Crystal, Space group, System, observed, Method, Average volume per atom [Å³ per atom]
Ag2Co5, "I4/mmm, #139", -, -, GGA-PBEsol, 12.3
P, R-3m, at 4 GPa, "P (Cmce) at ambient pressure: volume 19.03 Å³/atom (293 K, diffraction)", PBEsol+D3(BJ), 16.2
Si2GeSn, "P3m1, #156", at p = 1 GPa, -, GFN1-xTB (tight binding), 24.2
SnGe7Si4, "P1, #1", -, -, HSE, 22.8
Ti3Co2Ir3, P-62m, -3.6% uniaxial strain along [0001], -, GGA-PBEsol, 13.2
BeZnSi2Bi4, "I-4, #82", -, -, optB88-vdW, 29.6
Rh2ZnIn, "P4/mmm, #123", "(110) biaxial strain, ε = +1%", -, r²SCAN, 15.0
PdPtNi2GeSi, P4mm, -, -, r²SCAN, 13.1
Rb2HfCl2I4, "C2/m, #12", -, -, r²SCAN, 38.6
LaPtSn, "P-6m2, #187", "(11-20) biaxial strain, ε = -3.6%", unstrained LaPtSn (Pnma): volume 23.63 Å³/atom (diffraction), HSEsol, 23.3
Cs2AuAs, "Cmcm, #63", "(001) biaxial strain, ε = -1.5%", -, AM05, 36.3
chalcopyrite CdSiP2, -, under uniaxial strain of +0.5% in the [100] direction, -, N12, 20.5